First-principles data

Task: estimate the GGA-PBEsol result for manganese(II) telluride (Cmc2_1) (+1.2% biaxial strain in the (100) plane).
Answer: volume 29 Å³ per atom
When unstrained MnTe (P63/mmc) is measured, the volume is 25.20 Å³/atom (diffraction).

Q: What does HSE06+D3(BJ) give for C6N6O3 (P6_3/m)?
A: The volume is 13 Å³ per atom.